Calculated properties

formula & symmetry & system & theory & remark & result & measured \\
\hline
As1 Cl1 Cu1 Ga1 & Cc, No. 9 & - & PBE & - & volume 24.4 Å³/atom & - \\
C2 La1 Re4 Si2 Y1 & Amm2, No. 38 & - & PET-OMat-S (machine-learned potential) & - & elastic Debye temperature 332.5 K & - \\
Ga1 In3 Te4 & I4̄2m, No. 121 & - & LDA & - & volume 28.4 Å³/atom & - \\
Al1 Na1 Si1 (100) surface & P4/nmm, No. 129 & film 6.1 angstroms in thickness & LDA & - & mean distance to the nearest neighbour 2.675 Å; distance between the film's outermost nuclei 4.356 Å; shortest distance between two atoms 2.423 Å & - \\
orthorhombic magnesium silicon nitride & - & - & PBE & - & theoretical widest gap near the Fermi level 4.132 eV; theoretical gap between filled and empty levels 4.132 eV & band gap 5.6 eV (X-ray emission and absorption) \\
LiZnP & F-43m & - & PBE+D3(BJ) & doubtful: it includes the strain energy of another functional's geometry & energy of formation -0.58 eV/atom & - \\
α-trisilicon tetranitride & P31c, No. 159 & neutral Si monovacancy (V_Si) (site 2 of 2), 28-atom simulation cell, N-rich chemical potentials & PET-OMat-S (machine-learned potential) & doubtful: the cell, or its vacuum, may be too small for this result & defect formation energy 8.21 eV & - \\
MgTa2O6 & Amm2 & - & PBEsol & - & static permittivity 6.2 & MgTa2O6 (P42/mnm): static permittivity 30.5 (powder, microwave dielectric measurement) \\
Si2 Sn1 (100) surface & I4/mmm, No. 139 & film 8.3 angstroms in thickness & PBE & - & work function 4.46 eV & - \\
Mo4 Nb3 (001) surface & C2/m, No. 12 & film 7.1 angstroms in thickness & PBE & - & mean distance to the nearest neighbour 2.662 Å; distance between the film's outermost nuclei 5.704 Å; shortest distance between two atoms 2.611 Å & - \\
Al1 C2 Nb3 & P6₃/mmc, No. 194 & neutral Nb monovacancy (V_Nb) (3-fold site), calculated in a cell of 48 atoms & optB88-vdW & - & density of states within about 0.4 eV of the Fermi level 0.313 states/eV per atom & - \\
Al1 As3 Ga3 Sb1 & Pm, No. 6 & substitutional Ge impurity at the Al site (Ge_Al), site fraction 1/4 & PW91 & - & theoretical gap between filled and empty levels 0.000 eV & - \\
hexagonal Rb3Sb & P63/mmc & (0001) surface, 5.6 Å film & revPBE+D3(BJ) & - & electron affinity 1.56 eV & Rb3Sb (cubic): electron affinity 1.2 eV (p-type) \\
Mo2 Nb1 S3 Se3 & Cm, No. 8 & - & LDA & doubtful: it includes the strain energy of another functional's geometry & energy of formation -1.00 eV/atom & - \\
1T-titanium(IV) selenide & P3̄m1, No. 164 & sheet, 3L & SCAN & - & density of states within about 0.2 eV of the Fermi level 0.220 states/eV per atom & - \\
monoclinic hafnium dioxide (010) surface & - & film 10.4 angstroms in thickness & PBE0@PBE & - & theoretical smallest direct gap 4.045 eV & bulk HfO2 (monoclinic, P21/c): smallest direct gap 5.61 eV (powder, 300 K, diffuse reflectance) \\
Ag1 F2 Li1 (112̄0) surface & P6₃/mmc, No. 194 & film 5.9 angstroms in thickness & PBEsol & - & electron affinity 4.40 eV & - \\
Y3Sc2Al2N7 & R3m & S substituting for N (site 2 of 7), 1 in 21 & HSE06 & - & theoretical widest gap near the Fermi level 1.137 eV; theoretical gap between filled and empty levels 0.000 eV & - \\
bcc elemental iron (111) surface & - & film 9.8 angstroms in thickness & PBE & - & net moment 2.38 μB/atom & - \\
Nb₃Br₈ (triniobium octabromide) & R3̄m, No. 166 & sheet, 1 ML & SevenNet-0 (machine-learned potential) & doubtful: it includes the strain energy of another functional's geometry & energy of formation -1.05 eV/atom & - \\
HfGa & P-6m2 & (11-20) surface, 6.2 Å film & PBE & - & surface energy 1.27 J/m2 & - \\
Ge1 Si3 (001) surface & P2/m, No. 10 & 20.1 Å film with H-terminated surfaces & PBE0@PBE & - & ionization energy 5.02 eV & - \\
HfMnGe & P-62m & (10-10) surface, 5.7 Å film & PBEsol & - & density of states within about 0.2 eV of the Fermi level 0.922 states/eV per atom; spin polarisation near the Fermi level -39.61 %; largest spin moment on one atom 2.769 μB & - \\
Bi4 S3 Te3 & C2/m, No. 12 & sheet, 1 ML & PBE+D3(BJ) & - & electron affinity 4.97 eV & - \\
Br1 K1 O3 (112̄0) surface & R3m, No. 160 & film 14.8 angstroms in thickness & r2SCAN & - & theoretical band gap 4.45 eV & - \\
Cd2 Mg1 Te3 & P3m1, No. 156 & - & MACE-MPA-0 (machine-learned potential) & - & volume 36.1 Å³/atom & - \\
lithium-intercalated graphite (LiC₆) & - & substitutional B impurity at the C site (B_C), dopant: B, 5.56% & PBE+D3(BJ) & - & density of states within about 0.4 eV of the Fermi level 0.145 states/eV per atom & - \\
Cl2 Hf1 N2 Zr1 & R3m, No. 160 & - & PBE+D3(BJ) & - & volume 17.0 Å³/atom & - \\
Al2 Be1 Ni3 & P3̄m1, No. 164 & - & SevenNet-0 (machine-learned potential) & - & transverse speed of sound in a polycrystal 2.319 km/s; elastic Debye temperature 351.2 K & - \\
Pd2 Se3 Te1 & P2₁, No. 4 & - & r2SCAN & - & density of states within about 0.4 eV of the Fermi level 0.551 states/eV per atom & - \\
Si1 Sn1 & P1, No. 1 & substitutional P impurity at the Si site (P_Si) (site 4 of 4), site fraction 1/16 & LDA & - & substitution energy 0.21 eV & - \\
ZrTiO4 & I-4m2 & (100) surface, 7.8 Å film & PBEsol & - & theoretical smallest direct gap 3.233 eV & bulk ZrTiO4 (alloy, Pbcn): band gap 3.65 eV (diffuse reflectance at room temperature) \\